{"formula": "wurtzite ZnS", "sg": "No. 186", "case": "from an initial WZ structure", "xc": "MACE-MPA-0 (machine-learned potential)", "E − E(P63mc, form 1) [meV atom⁻¹]": 5.04}
{"formula": "ScGe2InTe5", "sg": "No. 156", "case": "pressure: 1 GPa", "xc": "rev-vdW-DF2", "calculated band gap [eV]": 0.0}
{"formula": "SrLa", "sg": "No. 221", "xc": "AM05", "volume per atom [Å³ per atom]": 42}
{"formula": "La3RuAl2O9", "sg": "No. 123", "xc": "PBEsol", "remark": "doubtful: it includes the strain energy of another functional's geometry", "enthalpy of formation [eV atom⁻¹]": -3.0}
{"formula": "Pt2PdCoSi4", "sg": "Pm", "xc": "PBE", "enthalpy of formation [eV atom⁻¹]": -0.6}
{"formula": "α-quartz SiO2", "case": "-0.5% (0001) biaxial strain", "measured": "unstrained SiO2 (P42/mnm): optical gap 8.75 eV (single crystal, 290 K, optical absorption threshold)", "xc": "HSE06", "calculated minimum direct energy gap [eV]": 8.014}
{"formula": "clinocervantite (SbO2)", "xc": "GLLB-SC", "electron band mass [m_e]": 0.83}
{"formula": "OsRu3As8", "sg": "No. 12", "xc": "PBEsol", "remark": "doubtful", "direction-averaged hole mass mh (harmonic mean) [m_e]": 0.305}
{"formula": "Pb2SbNbO6", "sg": "No. 38", "xc": "PBEsol", "cell length a [Å]": 6.008, "lattice constant b [Å]": 3.974, "unit-cell parameter c [Å]": 13.01, "D_calc [g/cm³]": 7.756, "nearest-neighbor distance averaged over all atoms [Å]": 2.051}
{"formula": "HfS2", "case": "sheet, in-plane strain: -1.5%, biaxial", "xc": "PET-OMat-S (machine-learned potential)", "strain energy [meV atom⁻¹]": 5.512, "avg. in-plane σ2D (tension > 0) [N/m]": -1.552}
{"formula": "cubic SrZrO3", "sg": "No. 221", "measured": "SrZrO3 (Pnma): volume 13.79 Å³/atom (diffraction)", "xc": "PET-OMat-S (machine-learned potential)", "volume per atom [Å³ per atom]": 15}
{"formula": "wurtzite CdTe", "sg": "No. 186", "case": "+2% (0001) biaxial strain", "xc": "Stillinger-Weber (force field)", "strain energy [meV atom⁻¹]": 4.780, "average in-plane normal stress (+ tensile, − compressive) [GPa]": 1.091}
{"formula": "double perovskite Cs2AgSbBr6", "sg": "No. 225", "xc": "PBE+D3", "volume per atom [Å³ per atom]": 36}
{"formula": "FeSe", "sg": "No. 225", "xc": "HSE06", "remark": "not the ground state", "calculated band gap [eV]": 0.0}
{"formula": "PdNiS2", "sg": "No. 25", "xc": "PET-OMat-S (machine-learned potential)", "remark": "without LO-TO splitting", "ω_max(Γ) [cm-1]": 408}
{"formula": "FePd2Pt", "sg": "No. 69", "case": "FM", "xc": "PBE", "cell length a [Å]": 5.521, "lattice constant b [Å]": 7.626, "unit-cell parameter c [Å]": 11.20, "D_calc [g/cm³]": 13.06, "nearest-neighbor distance averaged over all atoms [Å]": 2.716}